Simulation summary

| compound | symmetry | system | method | computed band gap E_g [eV] | measured |
|---|---|---|---|---|---|
| ordered AlTe0.25Se0.5S0.25 | - | two-dimensional crystal | PBE0@PBE | 2.86 | - |
| trigonal ordered Hf0.5Zr1.5MoN3 | P-3m1 | (11-20) in-plane biaxial strain of +1% | PBE | 0.00 | - |
| cubic BaTiO3 | Pm-3m | +0.75% biaxial strain in the (001) plane | optB88-vdW | 1.63 | unstrained BaTiO3 (Pm-3m): band gap 3.41 eV (thermal gap from high-temperature equilibrium conductivity (above 600 C), conductivity minimum vs PO2) |
| hexagonal WTiSi2 | P-6m2 | - | WC | 0.00 | - |
| tetragonal LuSH | P4/nmm | - | HSE06 | 1.25 | - |
| cubic CuSiC | F-43m | - | LDA | 0.00 | - |
| orthorhombic TaVRe | Imma | -1% axial strain in the [001] direction | PBEsol | 0.00 | - |
| hexagonal chromium monosilicide | P63/mmc | collinear AFM, moments changing sign from one (0001) plane to the next | HSE06 | 0.00 | CrSi (P213): band gap 0 eV (metallic, no gap) |
| orthorhombic ordered GeS0.5Se0.5 | Pmc21 | (001) in-plane biaxial strain of +3% | r²SCAN | 1.33 | unstrained GeS0.5Se0.5 (alloy, Pnma): band gap 1.28 eV (optical absorption) |
| α-gallium phosphate | P3121 | - | PBE | 4.92 | band gap 7.1 eV |
| cubic InBSF4 | F-43m | - | PBE | 0.00 | - |
| α-tin monoxide | P4/nmm | starting from the P4/nmm structure | vdW-DF | 1.08 | band gap 0.7 eV |
| monoclinic ordered In0.25Ga0.375Al0.375N | Pm | - | HSE06@PBE | 2.10 | - |
| tetragonal Ba2ZrTaO6 | P4/mmm | -2% axial strain in the [100] direction | PBE | 0.00 | - |
| In2CrO6 | P-31m | +3% uniaxial strain along [0001] | PBEsol | 0.55 | - |
| hexagonal boron nitride | P-6m2 | (0001) plane strained biaxially by -2.4%, remaining dimensions unchanged | LDA | 4.28 | unstrained BN (P-6m2): optical gap 6.04 eV (deep-UV cryogenic micro-photoluminescence of the exciton) |
| trigonal Pb5C3Ge2 | P3m1 | - | WC | 0.00 | - |
| trigonal AlSc2Ga3N6 | P3m1 | - | HSEsol | 2.55 | - |
| rutile-type silica | - | - | GW (G₀W₀@PBE) | 7.86 | optical gap 8.75 eV (single crystal, 290 K, optical absorption threshold) |
| monoclinic Sc5AlN6 | P2/m | -2% axial strain in the [001] direction | PBEsol | 0.00 | - |
| monoclinic Si2GeO6 | C2 | (010) in-plane biaxial strain of +0.8% | HSE06@PBE | 6.43 | - |
| trigonal CdZn5S5Se | P3m1 | - | PBE | 1.21 | - |
| orthorhombic ordered In0.75Ga0.25P | Pmm2 | - | PBE+D3(BJ) | 0.82 | In0.75Ga0.25P (P63mc): band gap 1.6 eV (nanostructure, 10 K, photoluminescence assigned to band-to-band emission) |
| orthorhombic ScGaO3 | Pnma | -1.5% axial strain in the [001] direction | r2SCANh | 5.75 | - |